hybrid DFT (HSE06) predicts that V2IrRh (Cmmm) (1 + 1 superlattice) has a density of states within about 0.4 eV of the Fermi level of 0.238 states/eV per atom, a shear modulus (Hill average) of 137.1 GPa, a Young's modulus (Hill average) of 354.4 GPa, a Poisson's ratio (Hill average) of 0.292, a longitudinal speed of sound in a polycrystal of 6.144 km/s and a transverse speed of sound in a polycrystal of 3.330 km/s.
DFT (r2SCAN) gives ordered Mo0.5W0.5BO4 (P-4) (1 + 1 superlattice) a density of states within about 0.4 eV of the Fermi level of 0.237 states/eV per atom, a spin polarisation near the Fermi level of 79.93 % and a largest spin moment on one atom of 1.401 μB.
MGGAC predicts that CoAg2NiAl4 (Pmmm) has a density of states within about 0.4 eV of the Fermi level of 0.255 states/eV per atom, a spin polarisation near the Fermi level of -13.88 % and a largest spin moment on one atom of 1.012 μB.
HSE12s predicts that InS (Fm-3m) has a density of states within about 0.4 eV of the Fermi level of 0.390 states/eV per atom.
r²SCAN+SOC predicts that Mn4Fe2AlGa (Pmmm) (1 + 1 superlattice) has a density of states within about 0.4 eV of the Fermi level of 0.641 states/eV per atom, a largest spin moment on one atom of 2.797 μB and a largest orbital moment on one atom, in size of 0.028 μB.
mBEEF gives NbW2Al (P4/mmm) a density of states within about 0.4 eV of the Fermi level of 0.736 states/eV per atom.
DFT (r2SCAN) predicts that HfTi2N (Cmc21) has a density of states within about 0.4 eV of the Fermi level of 0.672 states/eV per atom.
vdW-DF-cx gives ZrTiIr4Cu2 (P4/mmm) (2 + 2 superlattice) (remark: doubtful: the average over energy may be far from the value at the Fermi level itself, and can even change the other way) a density of states within about 0.4 eV of the Fermi level of 0.732 states/eV per atom.
hybrid DFT (HSE06) predicts that Sc2NAs (R-3m) has a density of states within about 0.4 eV of the Fermi level of 0.172 states/eV per atom.
rSCAN gives Au (Im-3m) a density of states within about 0.4 eV of the Fermi level of 0.269 states/eV per atom.
DFT (LDA) gives Ta4ReWMn2 (Pmm2) a density of states within about 0.4 eV of the Fermi level of 0.512 states/eV per atom.
DFT-PBEsol gives ScSe (P63/mmc) a density of states within about 0.4 eV of the Fermi level of 0.478 states/eV per atom.
DFT-PBEsol predicts that MoNi3Pd4 (P-4m2) has a density of states within about 0.4 eV of the Fermi level of 1.290 states/eV per atom.
DFT-PBEsol predicts that Zr2SnPt (Amm2) (1 + 1 superlattice) has a density of states within about 0.4 eV of the Fermi level of 0.941 states/eV per atom, a shear modulus (Hill average) of 45.00 GPa, a Young's modulus (Hill average) of 121.3 GPa, a highest zone-centre vibration of the computed cell of 233.2 cm⁻¹, a Poisson's ratio (Hill average) of 0.347 and a longitudinal speed of sound in a polycrystal of 4.384 km/s.
HSEsol predicts that HfTiW4N2 (P21/m) (2 + 2 superlattice) has a density of states within about 0.4 eV of the Fermi level of 0.436 states/eV per atom.
DFT-PBEsol gives PtInSi (P4/nmm) a density of states within about 0.4 eV of the Fermi level of 0.329 states/eV per atom.
DFT (r2SCAN) gives Ti2Rh (I4/mmm) a density of states within about 0.4 eV of the Fermi level of 0.567 states/eV per atom.
N12 predicts that ordered HfZrCSe0.5S0.5 (P3m1) (2 + 2 superlattice) has a density of states within about 0.4 eV of the Fermi level of 0.193 states/eV per atom.
DFT (r2SCAN) gives Ti2Sb (P63/mmc) a density of states within about 0.4 eV of the Fermi level of 1.031 states/eV per atom.
DFT (LDA) predicts that ordered TiMoS2.5Se1.5 (Cm) has a density of states within about 0.4 eV of the Fermi level of 0.609 states/eV per atom.
DFT (LDA) gives Y2Cr2In (Cmmm) a density of states within about 0.4 eV of the Fermi level of 1.077 states/eV per atom.
DFT-PBEsol predicts that AuIn (P63/mmc) has a density of states within about 0.4 eV of the Fermi level of 0.427 states/eV per atom, a shear modulus (Hill average) of 11.85 GPa, a Young's modulus (Hill average) of 34.06 GPa, an elastic constant C11 of 91.52 GPa, an elastic constant C12 of 88.01 GPa and an elastic constant C13 of 81.25 GPa.
DFT-PBEsol predicts that ordered MoAs0.5P0.5 (Pmm2) (4 + 4 superlattice) has a density of states within about 0.4 eV of the Fermi level of 0.444 states/eV per atom.
DFT-PBEsol predicts that Ni2SnSb (Amm2) has a density of states within about 0.4 eV of the Fermi level of 0.487 states/eV per atom.
DFT-PBEsol gives CoNiPt2 (Pmmm) (1 + 1 superlattice) a density of states within about 0.4 eV of the Fermi level of 1.293 states/eV per atom, a spin polarisation near the Fermi level of -38.48 %, a shear modulus (Hill average) of 119.1 GPa, a Young's modulus (Hill average) of 308.8 GPa, a largest spin moment on one atom of 1.891 μB and a Poisson's ratio (Hill average) of 0.297.
DFT-PBEsol gives Y2PdAg (Fm-3m) a density of states within about 0.4 eV of the Fermi level of 0.721 states/eV per atom.
HSEsol gives Ti2MgZnGa2 (P-3m1) (2 + 2 superlattice) (remark: doubtful: differences from other cells or methods may come from unequal k-meshes, smearings or other settings) a density of states within about 0.4 eV of the Fermi level of 0.357 states/eV per atom.
DFT (r2SCAN) predicts that Nb2NiRu (Pmma) (2 + 2 superlattice) has a density of states within about 0.4 eV of the Fermi level of 0.938 states/eV per atom.
DFT-PBEsol gives ordered Zn0.5Cd0.5S (P4/mmm) (1 + 1 superlattice) a density of states within about 0.4 eV of the Fermi level of 0.227 states/eV per atom.
rMGGAC predicts that Co4Al4GaGe (P-3m1) (1 + 1 superlattice) has a density of states within about 0.4 eV of the Fermi level of 0.695 states/eV per atom.
AM05 predicts that USbTe (P4/nmm) has a density of states within about 0.4 eV of the Fermi level of 2.269 states/eV per atom, a spin polarisation near the Fermi level of 86.17 % and a largest spin moment on one atom of 2.342 μB. Measurements on it find an ordered moment of 1.93 μB (tetragonal P4/nmm, single crystal, for U, magnetization).
DFT (r2SCAN) gives Mo2FeCoIr4 (Pmmm) (1 + 1 superlattice) a density of states within about 0.4 eV of the Fermi level of 0.801 states/eV per atom.